Calculated properties

PBE0@PBE gives InGaAl2O6 (Cm) a calculated band gap of 5.23 eV.

PBE0@PBE predicts that NaAgCl2 (P4/mmm) (+0.8% biaxial strain in the (110) plane) has a calculated band gap of 3.58 eV.

HSE06@PBE predicts that CsCl-type caesium bromide (#221) (at 3 GPa) has a calculated band gap of 5.85 eV. When CsBr (Pm-3m) at ambient pressure is measured, the band gap is 7.3 eV.

PBE gives a free-standing 2D crystal of SSeSn a calculated band gap of 0.19 eV.

LDA (VWN) gives CuBiS2 (P4/mmm) a calculated band gap of 0.00 eV. As measured, CuBiS2 (Pnma) has a band gap of 1.65 eV (approximate value).

TASK gives ordered ZnS₀.₅Se₀.₅ (#156) (-1.5% uniaxial strain along [0001]) a calculated band gap of 3.26 eV.

LDA gives HfNbSi₈Ti₂ (#38) a calculated band gap of 0.00 eV.

r2SCAN predicts that cobalt monogermanide (#194) has a calculated band gap of 0.00 eV. Experiment gives CoGe (P213) a band gap of 0 eV (metallic, no gap).

r2SCAN predicts that AlO₆Sc₂Y (#187) (at 16 GPa) has a calculated band gap of 4.10 eV.

PBE predicts that Zr6MnTe2 (P-62m) (+1.5% biaxial strain in the (10-10) plane) has a calculated band gap of 0.00 eV.

GW (G₀W₀@PBE) gives ordered Sc₀.₅Al₀.₅N (#123) a calculated band gap of 1.83 eV.

HSEsol gives ordered Sc₀.₅In₀.₅N (#123) (+0.5% uniaxial strain along [001]) a calculated band gap of 1.70 eV.

PBEsol predicts that ordered Hf₀.₅Zr₀.₅O₂ (#59) has a calculated band gap of 4.17 eV.

HSEsol predicts that ordered Ge₀.₃₇₅Si₀.₆₂₅ (#6) (-2.4% uniaxial strain along [100]) (remark: doubtful: the step to a band edge, which was taken from another method's bands, may not hold here) has a calculated band gap of 0.40 eV.

PBEsol gives Bi₂CrFe (#164) a calculated band gap of 0.00 eV.

HSE06 predicts that P2Se5 (Fdd2) has a calculated band gap of 1.24 eV.

PBEsol gives N₃NbTa₃Zr₂ (#8) a calculated band gap of 0.00 eV.

r²SCAN+D3(BJ)-ATM predicts that β-indium(II) selenide has a calculated band gap of 0.88 eV. When it is measured, the band gap is 1.27 eV (300 K, optical absorption).

PBE predicts that O₅SbTa (#107) has a calculated band gap of 2.01 eV.

GW (G₀W₀@PBE) gives cubic perovskite barium zirconium oxide (+1% uniaxial strain along [111]) a calculated band gap of 4.44 eV. In experiments on unstrained BaZrO3 (Pm-3m), the band gap is 5.1 eV (powder, UV-vis diffuse reflectance).

HSE06@PBE predicts that gallium mononitride has a calculated band gap of 2.92 eV. Experiment gives GaN (P63mc) a band gap of 3.4 eV (hexagonal).

PBEsol gives LaPt₂Sn (#123) a calculated band gap of 0.00 eV.

PBE gives PbRe2O6 (R-3m) (+1.2% uniaxial strain along [0001]) a calculated band gap of 0.00 eV.

PBE+D3 predicts that ordered Mg₀.₅Zn₀.₅O (#156) (P3m1 order with 50% unlike pairs) has a calculated band gap of 1.93 eV. In experiments on Mg0.5Zn0.5O (alloy, P63mc), the band gap is 4.5 eV (film).